Within LDA, HfZrSnS6 (space group P3m1) (remark: doubtful: it includes the strain energy of another functional's geometry) is found to have an energy of formation of -1.31 eV/atom.
Experiment gives unstrained ScPO4 (I41/amd) a band gap of 7.2 eV. zircon-type ScPO4 (space group I4_1/amd) (biaxially strained by -0.5% in the (001) plane) was studied in HSE06, where its computed band gap equals 6.75 eV.
Within PBE+D3, ordered AlAs0.5Sb0.5 (space group R3m) (+1.6% biaxial (0001) strain at constant perpendicular cell length) is found to have a mean electron mass of 0.08 m_e.
An isolated sheet of Ti2Sn2ReSe10 was studied in LDA (remark: doubtful), where its work function equals 5.77 eV.
Within GW (G0W0@PBE), ordered AlP0.5As0.5 (space group P3m1) is found to have a computed smallest direct gap of 2.585 eV.
Within PET-OMat-S+D3(BJ) (machine-learned potential), Mo2Se3Te (space group P-3m1) is found to have a bulk modulus of 53 GPa.
TiWCO (space group R3m) was studied in PBEsol, where its density equals 10.40 g/cm³, its mean distance to the nearest neighbour equals 2.084 Å, its lattice constant a equals 2.988 Å, its lattice constant c equals 16.09 Å and its mean distance from the O site to its 6 nearest neighbours equals 2.319 Å.
RhGe (space group F-43m) was studied in r2SCAN, where its density of states within about 0.2 eV of the Fermi level equals 0.368 states/eV per atom, its mean Fermi velocity equals 8.921 10⁵ m/s and its energy relative to the Pm-3m structure equals 170.4 meV/atom.
ordered AlSb0.25P0.75 (space group P-43m) (+2% [001] uniaxial strain, lateral dimensions fixed) was studied in PBEsol, where its mean distance to the nearest neighbour equals 2.441 Å, its shortest distance from Sb to its first shell of neighbours equals 2.588 Å and its longest distance from Sb to its first shell of neighbours equals 2.588 Å.
ordered NiGe0.25Si0.75 (space group R3) (biaxially strained by -1% in the (0001) plane) was studied in PET-OMat-S (machine-learned potential), where its volume equals 11.8 Å³/atom.
gamma-Mg2GeO4 (+2% biaxial (110) strain at constant perpendicular cell length) was studied in LDA, where its mean electron mass equals 0.31 m_e.
ordered Hf0.5Ti0.5C (space group R-3m) (biaxially strained by -1.5% in the (0001) plane) was studied in vdW-DF-cx, where its density of states within about 0.2 eV of the Fermi level equals 0.148 states/eV per atom.
Within PBEsol, Ti2CdN2 (space group P4mm) (external pressure of 10 GPa) is found to have a computed band gap of 0.00 eV.
Within GLLB-SC, Ga3P2As (space group P3m1) (remark: doubtful) is found to have a mean electron mass of 0.20 m_e.
In the lab, Cd4SiS6 (Cc) shows a band gap of 2.75 eV (monoclinic). Within HSE06@PBE, Cd4SiS6 (space group Cc) is found to have a computed smallest direct gap of 2.539 eV.
When unstrained CdIn2Se4 (phase not stated) is measured, the electron mass is 0.15 m_e (approximate, thermoelectric power). CdIn2Se4 (space group Aem2) (lattice parameters set to ZnIn2Se4 values) was studied in PBEsol, where its mean electron mass equals 0.08 m_e.